First-principles data

Crystal  Space group  System  expt.  Theory  Remark  Result
bismuthinite (Bi2S3)  -  -  -  rVV10  without LO-TO splitting  highest phonon wavenumber at q = 0 (without LO–TO splitting) 279 cm⁻¹
L12 TiPd3  Pm-3m, cubic  ε_[111] = -3%, uniaxial  unstrained TiPd3 (Pm-3m): volume = 13.94 Å³/atom (diffraction)  r2SCAN  -  volume per atom 14.5 Å³/atom
Cd4SnSe3Te2  R3m, rhombohedral  constrained to the Pb4SnSe3Te2 lattice  -  r2SCAN  -  mean NN distance 2.779 Å; Cd-site bond length averaged over the 6 nearest neighbours 3.204 Å
zinc-blende MgSe  F-43m, cubic  biaxial ε_∥ = +2.4%, (111) plane  -  PBEsol+D3(BJ)  -  E_strain 7.340 meV atom⁻¹; mean in-plane stress σ_∥ (positive = tensile) 1.930 GPa
LiZrBi  P4/nmm, tetragonal  constrained to the ScZrBi lattice  -  PBEsol  -  electronic density of states near the Fermi level (within about 0.2 eV) 1.036 states/eV per atom
C3IN  P21/m, monoclinic  -  -  rVV10  -  volume per atom 20.4 Å³/atom
Ta2AlC MAX phase  -  biaxial ε_∥ = +2.4%, (10-10) plane  -  PET-OMAD-S (machine-learned potential)  -  lowest zone-center optical phonon frequency (negative if imaginary) 54.38 cm⁻¹
Ag2Zn2In2TeSe5  P1, triclinic  -  -  r2SCAN  -  volume per atom 27.1 Å³/atom